* KNaFeO(PO₄) [Ama2]: r2SCAN volume 15.7 Å³/atom
* Nd₄O₅Te [I-4]: PBE volume 19.1 Å³/atom
* KLuTe2 [P-3m1]: HSE06 volume 35.1 Å³/atom
* LaNiMn2O6 [Immm]: r2SCAN volume 10.6 Å³/atom
* Li₂In₂GeSe₆ [Cc]: r2SCAN+rVV10 volume 25.8 Å³/atom; vs experimental value: volume 25.68 Å³/atom (296 K, diffraction)
* Th₂Ir₅B₄ [Fmmm]: r2SCAN volume 14.3 Å³/atom
* 2H-WTe₂: r2SCAN+D4 volume 25.9 Å³/atom
* SrZrN₂ [P4/nmm]: PBE volume 17.2 Å³/atom